Calculated properties

According to HSE06+D3, monoclinic SbAlCl₆ (C2/m) has a calculated direct gap E_g,dir of 4.613 eV. At the rev-vdW-DF2 level, MgSn2O3 (P4mm) shows a reciprocal of the direction-averaged inverse hole effective mass of 0.904 m0. At the PBEsol level, rhombohedral Hf₂NbMo₃ (R3̄m) (-2% biaxial strain in the (0001) plane) shows a calculated band gap of 0.00 eV. At the SCAN+rVV10 level, wurtzite InAs (P63mc) (+1.6% biaxial strain in the (10-10) plane) shows a V/N of 28.6 Å³ per atom. Experiment gives unstrained InAs (F-43m) a volume of 27.79 Å³/atom (diffraction). At the PBEsol+DMFT level, tetragonal LiZrCoPb (P4₂/mmc) shows a long-time d-shell moment in the paramagnet (maximum over sites) of 0.426 Bohr magnetons, a highest instantaneous on-site magnetic moment of the d electrons of 1.455 Bohr magnetons and a quasi-particle mass in units of the bare band mass of 1.695. According to HSE06, tetragonal LaAg₂GeSb (P4/nmm) has a calculated band gap of 0.00 eV. According to r²SCAN, monoclinic Ag₅Te₂Se (C2/c) (-2.4% biaxial strain in the (001) plane) has a V/N of 25.4 Å³ per atom. At the HSE06 level, monoclinic Mg₅MnS₆ (C2/m) shows a largest local magnetic moment (spin contribution) of 4.505 Bohr magnetons. At the PBEsol level, Fe13Ge3 (Pm-3m) (-0.75% uniaxial strain along [110]) shows a V/N of 11.1 Å³ per atom. At the PBEsol level, ScSe (P63/mmc) (on the lattice of ScTe) shows a K_0 of 31 GPa. At the HSE06 level, monoclinic FeSeO (P2₁/c) (+1.2% biaxial strain in the (100) plane) shows a maximum first-shell Se–neighbour separation r_max of 2.368 angstrom and an ε_zz (z normal to the (100) plane) of -0.457 %. According to MACE-MPA-0 (machine-learned potential), monoclinic Mg₂LaNbO₆ (C2/m) has a lowest optical phonon frequency at Γ (imaginary shown as negative) of -136.1 cm-1. According to r²SCAN+SOC, monoclinic PtPd₂Zn₆ (C2/m) (-2.25% biaxial strain in the (001) plane) has a DOS within ~0.2 eV of E_F of 0.250 states/eV per atom. According to HSE06, monoclinic HfRe₂S₃Se₂Te (Cm) (-1.6% biaxial strain in the (001) plane) has a calculated direct gap E_g,dir of 1.506 eV. According to PBEsol+DMFT, monoclinic Co₃Ni₃Cu (Cm) has a long-time d-shell moment in the paramagnet (maximum over sites) of 1.077 Bohr magnetons, a highest instantaneous on-site magnetic moment of the d electrons of 1.682 Bohr magnetons and a quasi-particle mass in units of the bare band mass of 2.578. According to r²SCAN, rhombohedral Al₇Sb₅As₂ (R3m) (+1% biaxial strain in the (0001) plane) has an a-axis lattice constant of 4.315 angstrom, a lattice constant c of 72.95 angstrom, a theoretical density of 4.013 g/cm3, a ⟨d_NN⟩ of 2.597 angstrom, a shortest center-to-vertex distance in the Sb coordination polyhedron of 2.655 angstrom and a maximum first-shell Sb–neighbour separation r_max of 2.673 angstrom. According to r²SCAN, monoclinic TiSeS₄ (P2/m) (-3.6% biaxial strain in the (100) plane) has a calculated direct gap E_g,dir of 0.745 eV. At the vdW-DF2 level, tetragonal ZrSnS₄ (P4̄m2) (-3% uniaxial strain along [001]) shows a strain-induced change in total energy of 2.965 meV per atom and a longitudinal stress in uniaxial tension (+) or compression (−) of -1.169 GPa. According to r²SCAN, monoclinic ordered CdSe₀.₁₂₅S₀.₃₇₅Te₀.₅ (C2) (on the lattice of Hg8SeS3Te4) has a m_e* of 0.10 m0. According to CHGNet 0.3.0 (machine-learned potential), orthorhombic Ni₃Co₃Ga₂ (Pmmm) (+3.6% biaxial strain in the (001) plane, other dimensions held) has a strain-induced change in total energy of 30.47 meV per atom and a mean in-plane stress σ_∥ (positive = tensile) of 11.41 GPa. According to r²SCAN, Ga4AlSb5 (Cm) (+1.6% biaxial strain in the (11-20) plane) has a V/N of 29.7 Å³ per atom. At the PET-OMAD-S (machine-learned potential) level, Y7In2Se3 (C2/m) (+3% biaxial strain in the (001) plane) shows a strain-induced change in total energy of 10.98 meV per atom and a mean in-plane stress σ_∥ (positive = tensile) of 2.082 GPa. At the PBEsol level, rhombohedral Mg₃Hg₄Se₇ (R3m) (R3m order with 43% unlike pairs) shows a V/N of 27.7 Å³ per atom. According to PET-OMat-S (machine-learned potential), hexagonal ordered SrZnSi₀.₅Ge₀.₅ (P6̄m2) has a K_0 of 45 GPa. At the GFN1-xTB (tight binding) level, tetragonal WPd₈ (I4/mmm) shows a V/N of 15.7 Å³ per atom. At the r²SCAN level, monoclinic AlB₅N₃P₃ (Cm) shows an avg. NN distance at the Al site (5 neighbors) of 2.139 angstrom. At the HSE06 level, orthorhombic Pb₄CdTe₅ (Immm) shows a calculated band gap of 0.52 eV. At the PET-MAD-S 1.6 (machine-learned potential) level, monoclinic ordered Au₄AgIn₀.₅Ga₀.₅ (C2/m) (C2/m order) shows a V/N of 17.8 Å³ per atom. At the r²SCAN+D4 level, Bi2Te3-type In2Te3 (R-3m) shows a DOS within ~0.2 eV of E_F of 0.225 states/eV per atom. According to AM05, hcp Al (P6₃/mmc) (at 5 GPa) has a DOS within ~0.2 eV of E_F of 0.402 states/eV per atom and a mean Fermi velocity ⟨v_F⟩ of 14.42 10⁵ m/s. At the r²SCAN level, cubic Pb₂FeNbO₆ (Fm3̄m) (+1.6% uniaxial strain along [110]) (remark: not the ground state) shows a calculated band gap of 1.00 eV. When unstrained PbFe0.5Nb0.5O3 (perovskite, Cm) is measured, the band gap is 2.55 eV (powder, UV-Vis spectroscopy). According to HSE06+D3, triclinic ICl₃ (P1̄) has a calculated band gap of 2.92 eV.